Formula; Space group; System; Theory; Remark; Result; measured
CuCrO₂; P6₃/mmc; -; LDA; -; largest on-site spin moment 2.636 Bohr magnetons; CuCrO2 (R-3m): ordered moment 2.8 μB (single crystal, for Cr, 5 K, neutron diffraction)
K2Pd2CoS4; Fmmm; spins ferromagnetic; OFR2; -; largest on-site spin moment 0.974 Bohr magnetons; -
Mg₇MnO₈; P4/mmm; -; HSE06; -; largest on-site spin moment 4.547 Bohr magnetons; -
rhombohedral BiFeO₃; -; +1% equibiaxial strain in (112̄0); mTASK; -; largest on-site spin moment 4.181 Bohr magnetons; unstrained BiFeO3 (R3c): ordered moment 3.8 μB (for Fe, approximate)
LaMnSbO₆; P312; -1% equibiaxial strain in (0001); rVV10+U; -; "largest on-site spin moment 2.895 Bohr magnetons; energy difference ΔE with respect to the unstrained lattice 2.228 meV per atom; average of the two in-plane principal stresses (tension taken as positive) -2.619 GPa"; -
CuMoO₄; Cmcm; -; WC; -; largest on-site spin moment 0.588 Bohr magnetons; -
Cu₂FeSnS₄; Fmm2; -; HSE06; -; largest on-site spin moment 3.412 Bohr magnetons; -
PuBr3; -; sheet; BLYP+U; -; largest on-site spin moment 5.097 Bohr magnetons; -
CeBiTe; P4/nmm; on the lattice of LaBiTe; LDA; -; largest on-site spin moment 0.812 Bohr magnetons; -
BeMnO₂; I4̄2d; -; PBEsol+U+SOC; not the ground state; "largest on-site spin moment 4.548 Bohr magnetons; maximum magnitude of the site-projected orbital moment 0.000 Bohr magnetons"; -
Ti₂MnPd₂CoAl₂; P4̄m2; -; PBEsol; doubtful; largest on-site spin moment 0.354 Bohr magnetons; -
HfTiBr6; P-31m; +4.5% biaxial strain in the (11-20) plane; MGGAC; doubtful: the cells may be in different spin or electronic states, so their differences needn't come from the stated change; largest on-site spin moment 1.494 Bohr magnetons; -
MnB₂GeO₆; R3̄; AFM, alternating (101̄0) planes; HSE06; -; "largest on-site spin moment 4.516 Bohr magnetons; total energy relative to the ferromagnetically initialized calculation -1.13 meV per Mn atom"; -
L12-ordered CoPt₃; -; -1.5% strain applied along the [110] axis; PBEsol; -; "largest on-site spin moment 1.892 Bohr magnetons; stress along the uniaxial loading direction (positive for tension) -5.270 GPa"; unstrained CoPt3 (L1_2 ordered, Pm-3m): ordered moment 1.64 μB (for Co, bulk, chemically ordered, polarized neutron scattering)
Sr₃MgFe₂O₉; P3̄m1; -; PBEsol+SOC; -; "largest on-site spin moment 2.200 Bohr magnetons; maximum magnitude of the site-projected orbital moment 0.003 Bohr magnetons"; -
Ba₂UNiO₆; Fm3̄m; -; PBEsol+U; -; largest on-site spin moment 1.439 Bohr magnetons; -
HfCrRuAl; F4̄3m; -; r2SCAN+SOC; -; "largest on-site spin moment 3.231 Bohr magnetons; maximum magnitude of the site-projected orbital moment 0.034 Bohr magnetons"; -
RbLi₂CrO₄; I4̄2m; AFM, alternating (101) planes; HSE06; -; largest on-site spin moment 0.976 Bohr magnetons; -
FeTeCl₇; P1; pressure: 2 GPa; LDA; -; largest on-site spin moment 3.578 Bohr magnetons; -
Co₂Pt; C2/m; ↑↓↑↓ spin order; LDA; -; "largest on-site spin moment 1.137 Bohr magnetons; ΔE with respect to the parallel-spin start 270.5 meV per Co atom"; -
V₃Co₂Al; Fd3̄m; -; PBE; -; largest on-site spin moment 0.280 Bohr magnetons; -
LaCoO3; Imma; -; HSE06; -; largest on-site spin moment 0.040 Bohr magnetons; -
Sc₂NiInO₆; R3; -; HSE06; -; largest on-site spin moment 1.234 Bohr magnetons; -
NaCrHfO₄; Pmc2₁; -; PBE+U; -; largest on-site spin moment 2.960 Bohr magnetons; -